AlOCl (aluminium oxychloride) [No. 59], -1% uniaxial strain along [100]
functional: r²SCAN+rVV10
wavenumber of the lowest-lying optical phonon at the Brillouin zone centre (negative if imaginary): 131.8 1/cm

Li6CoSb2 [No. 189]
functional: DFT (LDA)
spin polarization near the Fermi level: -48.12 %
maximum spin magnetic moment on a single atom: 1.200 μB

GaAlS3 [Cc], +0.75% biaxial strain in the (001) plane
functional: DFT-PBE
average electron effective mass: 0.40 m_0

InAl3N3As [No. 156], on the lattice of InGa3N3As
functional: DFT-PBE
remark: doubtful: the k-mesh, or the interpolation on it, may be too coarse
density of states within about 0.2 eV of the Fermi energy: 0.127 states/eV per atom

tetragonal silicon disulfide
functional: DFT-PBEsol
theoretical density: 2.349 g/cm³
⟨dNN⟩: 2.145 angstrom
a-axis lattice constant: 5.499 angstrom
unit cell dimension c: 8.621 angstrom
average Si-site bond length (4 nearest neighbors): 2.145 angstrom
expt.: a = 5.42, c = 8.718 Å (X-ray diffraction); SiS2 (Ibam): density = 2020 kg/m³, or 2.02 g/cm³ (298 K)

HfTiGe2Si2 [F222], +1.2% biaxial strain in the (001) plane
functional: PET-OMAD-S (machine-learned potential)
average volume per atom: 16.0 A^3/atom

La5YO9 [No. 156], +6.75% shear strain between [0001] and [1-100]
functional: DFT-PBE
strain energy per atom: 13.98 meV atom⁻¹
shearing stress (τ): 4.127 GPa

InGaP2 [No. 156], +0.8% biaxial strain in the (0001) plane
functional: PW91
strain energy per atom: 1.410 meV atom⁻¹
mean in-plane stress σ∥ (positive = tensile): 1.141 GPa

MgScAlO4 [No. 160], -1.6% uniaxial strain along [11-20]
functional: DFT-PBE
computed min. direct gap: 4.275 eV

Al2InGaO6 [No. 146]
functional: WC
average electron effective mass: 0.29 m_0

Al4P3As [No. 115]
functional: GFN1-xTB (tight binding)
Voigt–Reuss–Hill shear modulus: 35.47 GPa
Hill Young's modulus EH: 90.93 GPa
stiffness matrix element C11: 124.8 GPa
stiffness matrix element C12: 29.93 GPa
stiffness matrix element C13: 53.91 GPa
stiffness matrix element C33: 100.2 GPa

Sn3SiO8 [P2/m], at 20 GPa
functional: DFT-PBEsol
average volume per atom: 10.2 A^3/atom